First-principles data

Within MACE-MPA-0 (machine-learned potential), Sc3Au2Cu [P-3m1] is found to have an energy of formation of -0.63 eV per atom. BaSrRhPb [R3m] was studied in r2SCAN meta-GGA, where its density of states within about 0.2 eV of the Fermi level equals 1.013 states/eV per atom. Zr4Hg [C2/m] was studied in DFT-LDA (remark: doubtful: it includes the strain energy of another functional's geometry), where its energy of formation equals -0.16 eV per atom. In4GaAs5 [R-3m] was studied in HSE06 hybrid DFT, where its theoretical band gap equals 0.00 eV. Experiment gives In0.8Ga0.2As (alloy, zinc blende, F-43m) a band gap of 0.55 eV (film, 77 K, photoluminescence). Within PET-OMat-S (machine-learned potential), Cu7Si2 [P-3m1] is found to have an energy of formation of -0.02 eV per atom. Tl6WO12 [R-3] (+4.5% shear strain between [11-20] and [0001]) was studied in DFT (PBEsol), where its onset of strong absorption (10 per μm) equals 2.029 eV, its reflectance at 589 nm equals 29.64 %, its refractive index at 589 nm equals 3.281, its extinction coefficient at 589 nm equals 0.572, its refractive index at 193 nm equals 1.774 and its extinction coefficient at 193 nm equals 0.818. InTe [Fm-3m] (+2.4% uniaxial strain along [111]) was studied in PET-OMAD-S (machine-learned potential), where its energy relative to the unstrained cell equals 1.956 meV/atom and its uniaxial stress, positive in tension equals 0.913 GPa. Cd4S2SeTe [C2] was studied in PET-MAD-S 1.6+D3(BJ) (machine-learned potential), where its energy of formation equals -0.73 eV per atom. Cd2Zn4Se3S3 [P1] was studied in DFT (PBEsol), where its hole mass (harmonic mean over directions) equals 0.269 m_e. Within HSE06 hybrid DFT, SrRhO6Br [P312] is found to have a volume of 13.2 Å³ per atom. Within MACE-MPA-0 (machine-learned potential), TaW3Cu2 [Cmmm] is found to have a volume of 15.1 Å³ per atom. UAsSe [P4/nmm] was studied in DFT (PBEsol), where its density of states within about 0.2 eV of the Fermi level equals 1.915 states/eV per atom, its spin polarisation near the Fermi level equals 86.13 %, its shear modulus (Hill average) equals 53.20 GPa, its Young's modulus (Hill average) equals 135.1 GPa, its elastic constant C11 equals 158.9 GPa and its elastic constant C12 equals 111.5 GPa. cesium bismuth telluride [C2/m] (+1% (100) biaxial strain) was studied in HSE06 hybrid DFT, where its theoretical smallest direct gap equals 0.845 eV, its hole mass (harmonic mean over directions) equals 0.262 m_e, its energy relative to the unstrained cell equals 1.304 meV/atom and its mean in-plane stress, positive in tension equals 0.522 GPa. Measurements on unstrained CsBi4Te6 (C2/m) find a band gap of 0.08 eV (approximate). CaLi2Ga [Fm-3m] was studied in HSE06 hybrid DFT, where its energy of formation equals -0.22 eV per atom. VNiSi [Pnma] (+2.4% strain applied along the [001] axis) was studied in r2SCAN meta-GGA, where its volume equals 12.1 Å³ per atom. Within DFT (PBEsol), Ti3NbN [Pm-3m] is found to have a bulk modulus of 185 GPa. Y4Sb3Bi [P2/c] was studied in DFT-LDA (remark: doubtful: it includes the strain energy of another functional's geometry), where its energy of formation equals -1.18 eV per atom. Within WC, Cs2NaVI6 [P-3m1] (+4.5% shear, axes [1-100] and [0001]) is found to have a spin polarisation near the Fermi level of 100 % and a largest spin moment on one atom of 1.992 μB. Ag2AuAl [P4/mmm] was studied in DFT (PBEsol), where its lowest optical phonon at the zone centre (negative if imaginary) equals 76.39 cm⁻¹. V6CuTeSe [P-6] was studied in HSE06 hybrid DFT, where its volume equals 14.4 Å³ per atom. vanadium disulfide [R3m] (under 0.5 GPa) was studied in rev-vdW-DF2, where its density of states within about 0.2 eV of the Fermi level equals 0.670 states/eV per atom, its mean Fermi velocity equals 1.987 10⁵ m/s, its spin polarisation near the Fermi level equals -35.02 % and its largest spin moment on one atom equals 0.616 μB. In3Al4As4Bi3 [R3m] was studied in r2SCAN meta-GGA, where its density equals 5.624 g/cm³, its mean distance to the nearest neighbour equals 2.596 Å, its lattice constant a equals 4.341 Å, its lattice constant c equals 74.86 Å and its mean distance from the Bi site to its 4 nearest neighbours equals 2.763 Å. GaAl2B2Sb5 [R3m] (ordered R3m structure with 10% unlike-atom pairs) was studied in DFT (PBEsol), where its volume equals 24.4 Å³ per atom. Within HSE06 hybrid DFT, MgCd3SeTe3 [Amm2] is found to have an energy of formation of -0.73 eV per atom.